DFT results

1T-PdSe2, +2.4% uniaxial strain along [0001]
functional: MACE-MPA-0 (machine-learned potential)
cell volume per atom: 21 Å³ per atom
lab value: unstrained PdSe2 (Pbca): volume 21.20 Å³/atom (diffraction)

trigonal Sn3Ge2Si7 (P3m1, trigonal)
functional: MACE-MPA-0 (machine-learned potential)
cell volume per atom: 24 Å³ per atom

rhombohedral CuPt3Si6 (R-3m, rhombohedral)
functional: PET-OMat-S (machine-learned potential)
cell volume per atom: 16 Å³ per atom

eriochalcite (H4CuO2Cl2), at 5 GPa
functional: rev-vdW-DF2
cell volume per atom: 10 Å³ per atom
lab value: H4CuO2Cl2 (Pmna) at ambient pressure: volume 12.24 Å³/atom (100 K, diffraction)

orthorhombic FeMn (Cmmm, orthorhombic), +2.4% biaxial strain in the (010) plane
functional: MEAM (force field)
cell volume per atom: 12 Å³ per atom

K3AuSn4 (Pmmn), at 1 GPa
functional: DFT-PBEsol
cell volume per atom: 33 Å³ per atom

SrNiHgGa2 (P4/mmm)
functional: SevenNet-0 (machine-learned potential)
cell volume per atom: 23 Å³ per atom

monoclinic NbRb2Br2I4 (C2/m, monoclinic)
functional: vdW-DF-cx
cell volume per atom: 37 Å³ per atom

Cu7Al (I4/mmm)
functional: DFT-PBEsol
cell volume per atom: 12 Å³ per atom

cubic GaPd2Mg (Fm-3m, cubic)
functional: WC
cell volume per atom: 15 Å³ per atom

tetragonal CoFe7 (I4/mmm, tetragonal)
functional: vdW-DF2
cell volume per atom: 12 Å³ per atom

tetragonal MnPd8 (I4/mmm, tetragonal), spins alternating (110) planes
functional: DFT-PBEsol
cell volume per atom: 14 Å³ per atom

orthorhombic Cu6Co3TiZr2 (Fmmm, orthorhombic), +0.8% biaxial strain in the (001) plane
functional: PET-OMat-S (machine-learned potential)
cell volume per atom: 13 Å³ per atom

orthorhombic VTaHf2Si4 (Pmm2, orthorhombic)
functional: DFT-PBEsol
cell volume per atom: 16 Å³ per atom

tetragonal Ni2Pt3Co2 (I4mm, tetragonal), -1.2% uniaxial strain along [110]
functional: DFT-PBEsol
cell volume per atom: 13 Å³ per atom

tetragonal Ni2CeP2 (I4/mmm, tetragonal), -1.6% biaxial strain in the (100) plane
functional: PET-OMat-S (machine-learned potential)
cell volume per atom: 14 Å³ per atom